First-principles data

Hg2STe in R3m
functional: r2SCAN+D3(BJ)
calculated bandgap: 0.00 eV

WFe<sub>2</sub>Al in Fm-3m, cubic, (110) facet, 8.3 Å thick film
functional: vdW-DF
remark: not the ground state
calculated bandgap: 0.00 eV

yttrium chloride (YCl<sub>3</sub>) in C2/m, monoclinic, 2D sheet, 1-layer
functional: LDA (VWN)
calculated bandgap: 4.83 eV

InBP<sub>2</sub> in P3m1, trigonal, (11-20) facet, 7.3 Å thick film
functional: PBE+D3(BJ)
calculated bandgap: 0.60 eV

half-Heusler lithium zinc nitride, (110) facet, 5.2 Å thick film
functional: RPBE+D3
calculated bandgap: 0.67 eV
observed: bulk LiZnN (F-43m): band gap = 1.91 eV (at an unstated temperature)

Y<sub>2</sub>ScGaN<sub>4</sub> in Cm, monoclinic
functional: DFT-LDA
calculated bandgap: 0.66 eV

GaAl<sub>2</sub>P<sub>2</sub>N in Imm2, orthorhombic
functional: AM05
calculated bandgap: 0.79 eV

MnFe<sub>3</sub> in Cmmm, orthorhombic, (010) facet, 6.0 Å thick film
functional: r2SCAN meta-GGA
calculated bandgap: 0.00 eV

gadolinium antimonide (GdSb) in Fm-3m, cubic, (001) facet, 9.2 Å thick film
functional: DFT-LDA
calculated bandgap: 0.00 eV

zinc-blende CuCl in F-43m, (110) surface, 11.2 Å film
functional: DFT (PBEsol)
calculated bandgap: 1.49 eV
observed: bulk CuCl (F-43m): band gap = 3.31 eV

ordered Sn<sub>0.5</sub>Ge<sub>0.5</sub> in P6<sub>3</sub>mc, hexagonal, (10-10) facet, H-terminated 7.5 Å slab
functional: r2SCAN meta-GGA
calculated bandgap: 1.04 eV

CdAs in Pbca, orthorhombic, (010) facet, 3.9 Å thick film
functional: HSE06@PBE
calculated bandgap: 1.42 eV

ordered W<sub>0.6</sub>Mo<sub>0.4</sub>Si<sub>2</sub> in Fmmm, orthorhombic, (001) facet, 11.4 Å thick film
functional: DFT (PBE)
calculated bandgap: 0.00 eV

K2WBr2Cl4 in I4/mmm
functional: DFT (PBEsol)
calculated bandgap: 0.00 eV

Sc<sub>2</sub>Ge<sub>2</sub>S<sub>5</sub> in P-3m1, trigonal, 2D sheet, 2 ML
functional: HSE03
calculated bandgap: 1.29 eV

InGaAl2O6 in Cm
functional: DFT (PBEsol)
calculated bandgap: 2.56 eV

monoclinic InGaO3 in C2/m, (100) surface, 19.4 Å film
functional: PBEsol+D3(BJ)
calculated bandgap: 1.39 eV
observed: bulk InGaO3 (β-Ga2O3 type, C2/m): band gap = 3.3 eV (approximate)

indium monosulfide (InS) in P6<sub>3</sub>/mmc, hexagonal, 2D sheet, 2 ML
functional: PBE0@PBE
calculated bandgap: 2.82 eV
observed: bulk InS (orthorhombic, Pnnm): band gap = 1.9 eV

ordered Zn<sub>0.5</sub>Cd<sub>0.5</sub>O in P-4m2, tetragonal
functional: AM05
remark: doubtful: so small a gap may close between the k-points
calculated bandgap: 0.10 eV

rock salt calcium selenide in Fm-3m, cubic
functional: HSE06@PBE
calculated bandgap: 3.20 eV
observed: band gap = 3.85 eV (NaCl type, single crystal, 2 K, indirect, X conduction band to Gamma valence band)

orthorhombic zinc silicon nitride in Pna2<sub>1</sub>, orthorhombic, (100) facet, 10.5 Å thick film
functional: HSE06@PBE
calculated bandgap: 3.47 eV

Sr<sub>2</sub>Pb<sub>2</sub>Bi<sub>3</sub>Cl<sub>3</sub> in Cm, monoclinic
functional: DFT (PBE)
calculated bandgap: 0.00 eV

L12 MgAg<sub>3</sub>
functional: DFT-LDA
calculated bandgap: 0.00 eV

Hf<sub>3</sub>S<sub>5</sub>Se in R3, rhombohedral
functional: DFT (PBEsol)
calculated bandgap: 0.85 eV
observed: Hf3S5Se (alloy, P-3m1): band gap = 1.73 eV (300 K, optical absorption edge)

AuSb2 in Pa-3, (001) surface, 10.2 Å film
functional: r2SCAN+D4
calculated bandgap: 0.00 eV
observed: bulk AuSb2 (Pa-3): band gap = 0 eV (a metal, no gap)

MnBi in P63/mmc, (10-10) surface, 7.5 Å film
functional: DFT (PBE)
calculated bandgap: 0.00 eV
observed: bulk MnBi (low-temperature phase, NiAs type, P63/mmc): band gap = 0 eV (metallic, no gap)

AlBP<sub>2</sub> in P-4m2, tetragonal
functional: PBE+D3(BJ)
calculated bandgap: 0.70 eV

Sn<sub>3</sub>ZnO<sub>4</sub> in Pmm2, orthorhombic, 2D sheet, 3 ML
functional: r2SCAN+D3(BJ)
calculated bandgap: 0.99 eV

LaNiPt<sub>4</sub> in Cmmm, orthorhombic
functional: DFT (PBE)
calculated bandgap: 0.00 eV

Sn<sub>2</sub>GeSeTe<sub>2</sub> in P2<sub>1</sub>/m, monoclinic, (010) facet, 8.7 Å thick film
functional: HSE06@PBE
calculated bandgap: 0.96 eV

θ-alumina in C2/m, monoclinic
functional: GLLB-SC
calculated bandgap: 7.70 eV
observed: band gap = 7.4 eV (θ)

AsSbI<sub>6</sub> in R3, rhombohedral
functional: HSE06@PBE
calculated bandgap: 2.51 eV